According to PET-OMat-S (machine-learned potential), indium gallium arsenide (In2GaAs3) (I-4m2) (-1.2% (001) biaxial strain) (remark: without LO-TO splitting) has a highest zone-center phonon frequency of 234 cm-1.
According to SevenNet-l3i5 (machine-learned potential), Co3Hf3Ge2Si (P-6) (remark: without LO-TO splitting) has a highest zone-center phonon frequency of 356 cm-1.
At the GGA-PBEsol level, yttrium scandium indium nitride (YScInN3) (Imm2) ([001], [100] shear strain component = +5.4%) (remark: without LO-TO splitting) shows a highest zone-center phonon frequency of 564 cm-1.
At the GGA-PBEsol level, Na4H3F (P4/mmm) ([110], [001] shear strain component = +1.5%) (remark: without LO-TO splitting) shows a highest zone-center phonon frequency of 895 cm-1.
At the SevenNet-0 (machine-learned potential) level, strontium bismuth niobium oxide (Sr2BiNbO6) (Amm2) (remark: without LO-TO splitting) shows a highest zone-center phonon frequency of 800 cm-1.
According to GGA-PBEsol, WVCN (P3m1) (remark: without LO-TO splitting) has a highest zone-center phonon frequency of 730 cm-1.
According to GGA-PBEsol, lithium magnesium zirconium oxide (Li2MgZrO4) (I-4m2) (+1.6% strain along [001], no Poisson relaxation) (remark: without LO-TO splitting) has a highest zone-center phonon frequency of 532 cm-1.
According to PET-OMat-S (machine-learned potential), Si3C2Ge (P3m1) (remark: without LO-TO splitting) has a highest zone-center phonon frequency of 801 cm-1.
At the MACE-MPA-0 (machine-learned potential) level, intermetallic YGa2 (P6/mmm) (+3% strain along [0001], no Poisson relaxation) (remark: without LO-TO splitting) shows a highest zone-center phonon frequency of 254 cm-1.
At the SevenNet-l3i5 (machine-learned potential) level, Mg2HgSeTe2 (P3m1) (remark: without LO-TO splitting) shows a highest zone-center phonon frequency of 267 cm-1.
According to r²SCAN+rVV10, intermetallic TaRuCo2 (P4/mmm) (remark: without LO-TO splitting) has a highest zone-center phonon frequency of 247 cm-1.
At the GFN1-xTB (tight binding) level, Ge2Si9C (P3m1) (remark: without LO-TO splitting) shows a highest zone-center phonon frequency of 664 cm-1.
According to DFT-LDA, a sheet of CuPbO2 (remark: without LO-TO splitting) has a highest zone-center phonon frequency of 567 cm-1.
At the PBE+D3(BJ) level, Zr2N2ClBr (Pmm2) (remark: without LO-TO splitting) shows a highest zone-center phonon frequency of 645 cm-1.
At the EAM (force field) level, CoNi2Pd (Cmmm) (remark: without LO-TO splitting) shows a highest zone-center phonon frequency of 291 cm-1.
According to GGA-PBE, sodium bismuth selenide (NaBiSe2) (P4/mmm) (remark: without LO-TO splitting) has a highest zone-center phonon frequency of 207 cm-1.
At the PET-MAD-S 1.6+D3(BJ) (machine-learned potential) level, orthorhombic SiS2 (Ibam) (remark: without LO-TO splitting) shows a highest zone-center phonon frequency of 626 cm-1. As measured, SiS2 (Ibam) has a highest zone-centre phonon of 630 cm⁻¹ (bulk chain structure of edge-sharing tetrahedra, Raman).
According to PET-OMat-S (machine-learned potential), NbInCS (R3m) (remark: without LO-TO splitting) has a highest zone-center phonon frequency of 447 cm-1.
According to GGA-PBEsol, Ti2KCP (P4mm) (remark: without LO-TO splitting) has a highest zone-center phonon frequency of 593 cm-1.
At the GGA-PBE level, indium gallium sulfide (InGaS3) (R-3) (remark: without LO-TO splitting) shows a highest zone-center phonon frequency of 332 cm-1.
At the DFT-LDA level, Cs2Rb2PBr (R-3m) (remark: without LO-TO splitting) shows a highest zone-center phonon frequency of 192 cm-1.
At the GGA-PBE level, beta-nickel monoaluminide (remark: without LO-TO splitting) shows a highest zone-center phonon frequency of 291 cm-1.
At the DFT-LDA level, a sheet of SnSb2Te4 (remark: without LO-TO splitting) shows a highest zone-center phonon frequency of 174 cm-1.
According to GGA-PBEsol, intermetallic MoRe3 (Pmm2) (remark: without LO-TO splitting) has a highest zone-center phonon frequency of 237 cm-1.